Simulation summary

formula, space group, system, method, atomic volume [Å^3/atom], lab value
C26H34N4, P-1, 2 GPa, rVV10, 7.2, "C26H34N4 (P-1) at ambient pressure: volume = 8.30 Å³/atom (173 K, diffraction)"
Ti2NbZr3Ge4, Amm2, "biaxial ε_∥ = +0.8%, (100) plane", r²SCAN, 18.1, -
FeMn4, I4/m, -, r²SCAN, 11.0, -
potassium hexabromotitanate, I4/m, -, LDA, 27.5, -